Simulation summary

Crystal, Space group, System, Functional, Remark, Result, experimental value
Ti2VS4Se2, P3m1, -, PBE+D3(BJ), -, DOS near EF (about ±0.2 eV) 0.330 states/eV per atom; electron spin polarization in an energy window around EF 18.53 %; maximum local spin moment 0.905 Bohr magnetons, -
Ge3C, C2/m, -, r2SCAN+rVV10, -, DOS near EF (about ±0.2 eV) 0.047 states/eV per atom, -
NiCo2As2Cl2, Cm, -, DFT (PBEsol), -, shortest As–neighbor distance in the first coordination shell 2.166 Å; distance from arsenic to the furthest atom in its first coordination sphere 2.455 Å, -
SrCaPBr, P4/mmm, -, DFT (PBEsol), without LO-TO splitting, ω_max(Γ) 211 cm^-1, -
AuIn2, C2/m, at the lattice parameters of CuIn2, LAK, -, DOS near EF (about ±0.2 eV) 0.264 states/eV per atom; Fermi velocity averaged over the Fermi surface 11.85 10⁵ m/s, -
GeSiN2O, P21, -, DFT (PBEsol), -, shortest O–neighbor distance in the first coordination shell 1.644 Å, -
BaH2GeO4, I-42d, at the lattice parameters of SrH2GeO4, DFT (r2SCAN), doubtful, hole effective mass (harmonic mean over directions) 2.945 m0, -
LiMgPdAu, F-43m, -, optB86b-vdW, without LO-TO splitting, ω_max(Γ) 362 cm^-1, -
MoRu, P4/mmm, -, PET-OMAD-S (machine-learned potential), -, mean atomic volume 14.3 Å^3/atom, -
AuBiCr2O6, Pmm2, -, DFT (PBE), -, DOS near EF (about ±0.2 eV) 0.319 states/eV per atom; electron spin polarization in an energy window around EF 100 %; maximum local spin moment 2.169 Bohr magnetons, -
Co3Cu, P-6m2, -, PET-OMat-S (machine-learned potential), -, heat of formation 0.07 eV atom⁻¹, -
RuIr, P4/mmm, (001) plane strained biaxially by +1.5%, MACE-MPA-0 (machine-learned potential), -, mean atomic volume 14.5 Å^3/atom, -
lonsdaleite (C), P63/mmc, -, DFT (PBE), -, theoretical smallest valence-to-conduction band gap at the same k-point 4.997 eV, "C (diamond, Fd-3m): smallest direct gap = 7.02 eV (single crystal, 295 K, type IIb, optical)"
ScBiFe2O6, R3, -, SevenNet-l3i5 (machine-learned potential), -, lowest zone-centre optic mode frequency (negative when imaginary) 114.5 cm^-1, -
TaSnPtS6, P3m1, pressurized to 2 GPa, rev-vdW-DF2, -, (V − V0)/V0 -4.815 %, -
LaBiSc2O6, P3m1, -, DFT (PBE), -, electron band mass 0.62 m0, -
wurtzite SiGe, P63mc, -, PET-OMat-S (machine-learned potential), -, lowest zone-centre optic mode frequency (negative when imaginary) 71.69 cm^-1, -
rock salt LaAs, -, "(001) biaxial strain, ε∥ = -3%, ε⊥ = 0", DFT (PBE), doubtful, DOS near EF (about ±0.2 eV) 0.122 states/eV per atom, -
ScGa2AlN4, Pm, -, DFT (LDA), doubtful: it includes the strain energy of another functional's geometry, heat of formation -1.20 eV atom⁻¹, -
HfNbSn2S8, Cm, (100) plane strained biaxially by -0.5%, PBE+D3(BJ), -, theoretical band gap 0.00 eV, -
LaSi2, I4/mmm, -, PET-OMat-S (machine-learned potential), without LO-TO splitting, ω_max(Γ) 473 cm^-1, -
Sb3As, R-3m, -, PET-OMAD-S (machine-learned potential), without LO-TO splitting, ω_max(Γ) 160 cm^-1, -
HfZrO4, P2_1, (100) plane strained biaxially by -1.6%, HSE06@PBE, -, theoretical band gap 5.64 eV, -
LiAgSnSb2, P-4m2, -, SCAN, -, DOS near EF (about ±0.2 eV) 0.172 states/eV per atom, -
Nb3N2O3, Cmc21, -, MACE-MPA-0 (machine-learned potential), doubtful: it relaxed to a cell whose proportions differ from the given one's by over 8%, mean atomic volume 13.0 Å^3/atom, -
CuCd2GaS4, I-42m, (100) plane strained biaxially by -2.4%, PET-MAD-S 1.6 (machine-learned potential), without LO-TO splitting, ω_max(Γ) 335 cm^-1, -
Nb2WCrN4, Pmm2, -, LAK, -, theoretical band gap 0.00 eV, -
SnGeSi4N8, Pm, "ε_[100] = +1.2%, uniaxial", PET-OMAD-S (machine-learned potential), -, energy relative to the unstrained structure 0.910 meV atom⁻¹; applied uniaxial stress (σ > 0 for tension) 2.132 GPa, -
Cd2Hg2ZnTe5, R3m, (0001) plane strained biaxially by -0.75%, DFT (PBEsol), -, energy relative to the unstrained structure 0.788 meV atom⁻¹; average of the two in-plane principal stresses (tension taken as positive) -0.527 GPa, -
KAuO2, Cmcm, -1% uniaxial strain along [001], DFT (PBE), -, mean atomic volume 20.5 Å^3/atom, unstrained KAuO2 (Pmmm): volume = 15.75 Å³/atom (diffraction)
Sb2SeTe2, -, "isolated sheet, under an in-plane biaxial strain of +0.75%", DFT (LDA), -, "hole effective mass (harmonic mean over directions) 0.502 m0; energy relative to the unstrained structure 0.917 meV atom⁻¹; average in-plane stress σ2D (+ tensile, − compressive) 0.648 N/m", -
K2NiF4-type Sr2RuO4, -, (001) plane strained biaxially by -0.8%, DFT (PBE), -, net magnetization 0.04 μB/atom, -